Pr9Sb5O5 (P4/n): theory against experiment

Volume. Calculations give 25.78 Å³/atom with r²SCAN+rVV10. Measurements give 25.15 Å³/atom (296 K, diffraction).